First-principles data

| crystal | space group | system | theory | remark | result | measured |
|---|---|---|---|---|---|---|
| GeSc2SeTe3 | Imm2 | (100) surface, 8.7 Å film | HSE06 | - | CBM depth below vacuum 3.87 eV | - |
| ordered Cs0.5K0.5F | P4/mmm | (1 1 0)-oriented surface, 11.4 Å film | HSE06@PBE | - | CBM depth below vacuum 0.64 eV | - |
| corundum-type In2O3 | R-3c | (0001)-oriented surface, 9.7 Å film | LDA (VWN) | doubtful: it includes the strain energy of another functional's geometry | surface energy σ 1.33 J/m^2 | - |
| CdIn2SeS3 | P1 | - | r2SCAN | - | average electron effective mass 0.20 mₑ | - |
| NdGaO3 | R-3c | - | r2SCAN+rVV10 | - | magnetic moment per atom 0.60 μ_B/atom | - |
| MoW2Te6 | - | ultrathin sheet | HSE06 | doubtful: it includes the strain energy of another functional's geometry | mixing enthalpy ΔH_mix with respect to MoTe2 and WTe2 in the same 2D structure -1.282 meV/atom | - |
| SnSi7Ge7C | R3m | - | LDA | - | incompressibility 86 GPa | - |
| InS | P63/mmc | sheet, 4 layers | PBE0@PBE | - | theoretical smallest valence-to-conduction band gap at the same k-point 2.369 eV | bulk InS (orthorhombic, Pnnm): smallest direct gap 2.58 eV (single crystal, 10 K, optical absorption) |